Crystal & Symmetry & Case & Method & Result & lab value \\
\hline
β-Fe2PO5 & I41/amd & -2% biaxial strain in the (001) plane & DFT-PBEsol & lattice parameter a 5.228 Å; unit-cell parameter c 12.75 Å; mass per unit volume 4.245 g cm⁻³; mean NN distance 1.718 Å; shortest P nearest-neighbour distance 1.530 Å; longest P bond length in the first coordination shell 1.530 Å & unstrained Fe2PO5 (α, Pnma): density 4.039 g/cm³ (single crystal); unstrained Fe2PO5 (β, I41/amd): a = 5.336, c = 12.457 Å \\
In2GaAlN4 & P3m1 & - & DFT-PBEsol & lattice parameter a 3.332 Å; unit-cell parameter c 21.89 Å; mass per unit volume 6.034 g cm⁻³; mean NN distance 1.990 Å & - \\
Gd$_{3}$RuO$_{7}$ & Cmcm & - & PBE+U & lattice parameter a 10.69 Å; b-axis lattice constant 7.401 Å; unit-cell parameter c 7.478 Å & a = 10.643, b = 7.345, c = 7.38 Å (diffraction, on the paper's own axes) \\
rock-salt RbCl & Fm-3m & - & DFT-PBE & lattice parameter a 6.699 Å; mass per unit volume 2.671 g cm⁻³; mean NN distance 3.350 Å & a = 6.56 Å (NaCl type (B1)), density 2.76 g/cm³ (cubic, 298 K) \\
YNi2B2C & I4/mmm & - & DFT-PBEsol & lattice parameter a 3.506 Å; unit-cell parameter c 10.30 Å; mass per unit volume 6.290 g cm⁻³; mean NN distance 1.847 Å & a = 3.529, c = 10.538 Å (300 K) \\
CrNbN2 & R-3m & at 20 GPa & DFT-PBEsol & lattice parameter a 2.993 Å; unit-cell parameter c 13.76 Å; mass per unit volume 8.070 g cm⁻³; mean NN distance 2.044 Å; shortest Cr nearest-neighbour distance 2.013 Å; longest Cr bond length in the first coordination shell 2.013 Å & - \\
In$_{3}$P$_{2}$As & Imm2 & - & DFT-PBEsol & lattice parameter a 4.207 Å; b-axis lattice constant 12.62 Å; unit-cell parameter c 5.941 Å; mass per unit volume 5.070 g cm⁻³; mean NN distance 2.558 Å & - \\
AgIn$_{2}$ & R3m & at 1 GPa & DFT-PBE & lattice parameter a 3.391 Å; unit-cell parameter c 21.03 Å; mass per unit volume 8.031 g cm⁻³; mean NN distance 2.958 Å; shortest In nearest-neighbour distance 2.956 Å; longest In bond length in the first coordination shell 3.391 Å & - \\